Computed values

Crystal	Symmetry	Case	Theory	Remark	Result	observed
monoclinic C4S6	P21/c, monoclinic	under biaxial strain of -3% in the (010) plane, other dimensions fixed	HSE06+D3	-	mean nearest-neighbour (NN) spacing 1.615 angstrom; shortest S–neighbor distance in the first coordination shell 1.640 angstrom; maximum distance from S to its first-shell neighbors 1.720 angstrom	-
monoclinic Sr3Ag4Si2	C2/m, monoclinic	-	r2SCAN	-	formation energy -0.33 eV atom⁻¹	-
orthorhombic MoGaO4	Cmmm, orthorhombic	-	MACE-MPA-0 (machine-learned potential)	doubtful: it relaxed to a cell whose proportions differ from the given one's by over 8%; without LO-TO splitting	maximum zone-center phonon frequency (no LO-TO splitting) 734 1/cm	-
hexagonal TiFe6Ge4Si2	P6/mmm, hexagonal	+3% axial strain in the [1-100] direction	HSEsol	doubtful: the run may have ended in a false, metastable or unconverged electronic or spin state	D(E) averaged from about 0.4 eV below to about 0.4 eV above EF 0.321 states/eV per atom; largest atomic spin magnetic moment 2.664 μ_B	-
monoclinic Ge3Si4C3	Cm, monoclinic	at p = 12 GPa	MN15-L	doubtful: the k-mesh, or the interpolation on it, may be too coarse	D(E) averaged from about 0.2 eV below to about 0.2 eV above EF 0.119 states/eV per atom	-
tetragonal Mn2SiSe4	I-42m, tetragonal	-	LDA	-	formation energy -0.34 eV atom⁻¹	-
WIrCoCu	F-43m	-	PBEsol	-	crystallographic density Dx 15.88 g/cc; mean nearest-neighbour (NN) spacing 2.568 angstrom; length of lattice vector a 5.931 angstrom; mean Ir-site bond distance (CN = 8) 2.568 angstrom	-
CdI2-type SiS2	P-3m1	-	r2SCAN+D3(BJ)	-	directional harmonic mean hole mass ⟨1/mh*⟩⁻¹ 0.497 m₀	-
Nb4Co3PtSi8	I-42m	-	PET-OMat-S (machine-learned potential)	without LO-TO splitting	maximum zone-center phonon frequency (no LO-TO splitting) 409 1/cm	-
monoclinic Y3Cu2Pd2Ga4	Cm, monoclinic	biaxial ε∥ = +4.5%, (001) plane	r2SCAN	-	maximum distance from Pd to its first-shell neighbors 3.285 angstrom; strain perpendicular to the (001) plane -5.114 %	-
hexagonal PtZn2Ge	P63/mmc, hexagonal	-	PBEsol	-	formation energy -0.27 eV atom⁻¹	-
tetragonal NaAlSiO4	I-4, tetragonal	ordered I-4 structure with 33% unlike-atom pairs	r2SCAN	-	energy measured from that of the I-4 ordering with an unlike-pair fraction of 100% 92.61 meV atom⁻¹	-
orthorhombic TiNbMo14	Cmmm, orthorhombic	uniaxial ε_[001] = +3%, ε⊥ = 0	r2SCAN	doubtful	strain energy 16.17 meV atom⁻¹	-
rhombohedral KScIn2Br6	R3, rhombohedral	ordered R3 structure with 60% unlike-atom pairs	MACE-MPA-0 (machine-learned potential)	doubtful: a label or description may not fit the structure that was computed	energy measured from that of the R3 ordering with an unlike-pair fraction of 100% -0.714 meV atom⁻¹	-
U2Mn3Si	P63/mmc	-	PBEsol+SOC	doubtful	D(E) averaged from about 0.4 eV below to about 0.4 eV above EF 1.620 states/eV per atom; largest atomic spin magnetic moment 1.170 μ_B; largest single-atom μ_orb (magnitude) 0.231 μ_B	-
hexagonal Zn4AlGaO7	P63/mmc, hexagonal	biaxial ε∥ = +1.5%, (0001) plane	r2SCAN	-	strain perpendicular to the (0001) plane -1.095 %	-
monoclinic H4CrO2Cl2	C2/m, monoclinic	ferromagnetic alignment	HSE06	-	largest atomic spin magnetic moment 3.700 μ_B	-
monoclinic Ge6SnSi3C6	Pm, monoclinic	under biaxial strain of +2% in the (001) plane, other dimensions fixed	r2SCAN	-	CBM effective mass 0.29 m₀	-
VMo2	I4/mmm	-	r2SCAN	-	crystallographic density Dx 9.068 g/cc; mean nearest-neighbour (NN) spacing 2.674 angstrom; length of lattice vector a 3.096 angstrom; lattice constant c 9.282 angstrom; mean Mo-site bond distance (CN = 14) 2.859 angstrom	-
cubic Ti2MnFe	Pm-3m, cubic	-	PBEsol	-	net magnetic moment μ 0.13 μ_B/atom	-
GeH3BCl5PSi	P21/m	at 1 GPa	LDA	-	CBM effective mass 1.44 m₀	-
cubic MnGe	P213, cubic	↑↑↓↓	PBEsol+SOC	-	D(E) averaged from about 0.2 eV below to about 0.2 eV above EF 1.119 states/eV per atom; largest atomic spin magnetic moment 1.141 μ_B; largest single-atom μ_orb (magnitude) 0.019 μ_B; E − E(FM start) 73.67 meV per Mn atom	MnGe (P213): ordered moment 1.81 μB (for Mn, in a model of a helix of constant moment, at 1.8 K, by neutron diffraction, on a powder)
orthorhombic Sr2In2Se5	Ima2, orthorhombic	-	r2SCAN	-	formation energy -1.38 eV atom⁻¹	-
Fe3As	P63/mmc	spins parallel	PBEsol	-	length of lattice vector a 5.017 angstrom; lattice constant c 4.224 angstrom; crystallographic density Dx 8.746 g/cc; mean nearest-neighbour (NN) spacing 2.490 angstrom	-
Ti2Ge	I4/mcm	-	HSE12	-	stiffness matrix element C33 314.8 GPa; stiffness matrix element C44 45.42 GPa; polycrystalline Poisson's ratio ν (Hill average) 0.295; longitudinal sound speed in the polycrystalline material 6.509 km s⁻¹; transverse elastic wave velocity in the polycrystal 3.510 km s⁻¹; Debye temperature derived from elastic moduli 464.2 K	-
tetragonal Hf2CrAg	P4/mmm, tetragonal	-	WC	-	D(E) averaged from about 0.2 eV below to about 0.2 eV above EF 0.942 states/eV per atom; mean magnitude of the group velocity on the Fermi surface 3.190 10⁵ m/s	-
tetragonal Nb3Mo2Cu	P4/mmm, tetragonal	-	r2SCAN-L	-	cell volume per atom 16.3 Å^3/atom	-
In2SnGeGa2Se6	Amm2	+0.75% biaxial strain in the (001) plane	HSE06	-	D(E) averaged from about 0.4 eV below to about 0.4 eV above EF 0.323 states/eV per atom	-
hexagonal Pt3Ni	P63/mmc, hexagonal	at p = 8 GPa	PBEsol	-	spin polarization P close to the Fermi level -41.38 %; largest atomic spin magnetic moment 0.602 μ_B	-
orthorhombic Zr4IrRhCo2	Amm2, orthorhombic	-	PBEsol	-	cell volume per atom 16.9 Å^3/atom	-
LaFe2C2	I4/mmm	-	PET-OMat-S (machine-learned potential)	-	modulus of rigidity (Hill average) 66.76 GPa; Hill-averaged Young's modulus 173.3 GPa; stiffness matrix element C11 253.4 GPa; stiffness matrix element C12 77.06 GPa; stiffness matrix element C13 113.7 GPa; stiffness matrix element C33 178.9 GPa	-
cubic InCr4NiSe8	F-43m, cubic	+2.25% axial strain in the [001] direction	HSE06	doubtful: the run may have ended in a false, metastable or unconverged electronic or spin state	theoretical Eg 0.00 eV	-